Li4AgF5 [R-3m], +1% biaxial strain in the (0001) plane / LDA / atomic volume 8.8 Å^3/atom
ordered In₀.₅Ga₀.₅As [Pmn2₁] / GGA-PBEsol / atomic volume 25.9 Å^3/atom
ordered CdS₀.₅Se₀.₅ [P3m1] / LDA / atomic volume 26.0 Å^3/atom
Mg₃SeTe₂ [Imm2] / LAK / atomic volume 31.7 Å^3/atom
Pt₅Al₃ [Pbam], +1.2% (001) biaxial strain / MEAM (force field) / atomic volume 14.5 Å^3/atom
In (indium metal) [I4/mmm], 4 GPa / PBE+D4 (remark: doubtful: it relaxed to a cell whose proportions differ from the given one's by over 8%) / atomic volume 24.0 Å^3/atom; vs expt.: In (I4/mmm) at ambient pressure: volume = 25.49 Å³/atom (diffraction)
SnGeSi [Pmm2] / r²SCAN / atomic volume 25.5 Å^3/atom
SnSTe [P3m1], 2 GPa / PBE+D3(BJ) / atomic volume 24.8 Å^3/atom
Hf3Ti2NbN6 [Amm2] / PET-OMat-S (machine-learned potential) / atomic volume 10.9 Å^3/atom
CdNi₂O₄ [Fd-3m], spin-restricted / GGA-PBEsol / atomic volume 10.7 Å^3/atom
NaBiHf₂O₆ [Fm-3m] / r2SCAN+rVV10 / atomic volume 13.4 Å^3/atom
Sc₂GaN₃ [I4/mmm] / r²SCAN / atomic volume 10.9 Å^3/atom
AgSe [Fm-3m] / PET-OMAD-S (machine-learned potential) / atomic volume 19.5 Å^3/atom
BiTe [R-3m], -1% biaxial strain in the (0001) plane / MACE-MPA-0 (machine-learned potential) (remark: doubtful: it relaxed to a cell whose proportions differ from the given one's by over 8%) / atomic volume 34.3 Å^3/atom; vs expt.: unstrained BiTe (P-3m1): volume = 33.89 Å³/atom (diffraction)
Ga₂AlN₂Sb [P3m1] / MACE-MPA-0 (machine-learned potential) / atomic volume 16.6 Å^3/atom
Zn₆Sb₃BrCl₂ [P31m] / r2SCAN+D3(BJ) / atomic volume 27.3 Å^3/atom
KNO3 [Pmmn], started as P21/m / GGA-PBE / atomic volume 14.8 Å^3/atom; vs expt.: KNO3 (R3m): volume = 15.53 Å³/atom (298 K, diffraction)
TaWSSe3 [Pm], -1.5% uniaxial strain along [100] / PBE+D3(BJ) / atomic volume 19.8 Å^3/atom
HgB₂TiO₆ [R-3], -0.75% (0001) biaxial strain / MACE-MPA-0 (machine-learned potential) / atomic volume 10.8 Å^3/atom
HfZrO4 [Pc], at 10 GPa / GGA-PBEsol / atomic volume 10.8 Å^3/atom
bcc elemental antimony / r2SCAN+SOC / atomic volume 26.9 Å^3/atom; vs expt.: Sb (R-3m): volume = 29.99 Å³/atom (78 K, diffraction)
BiGaTe₂H₂ [Pmm2] / GGA-PBE / atomic volume 23.5 Å^3/atom
Mg₂HgIn₂Sn [Pm] / GGA-PBEsol / atomic volume 23.3 Å^3/atom
ordered AlSe₀.₅S₀.₅ [P-6m2] / PBE+D3(BJ) / atomic volume 22.9 Å^3/atom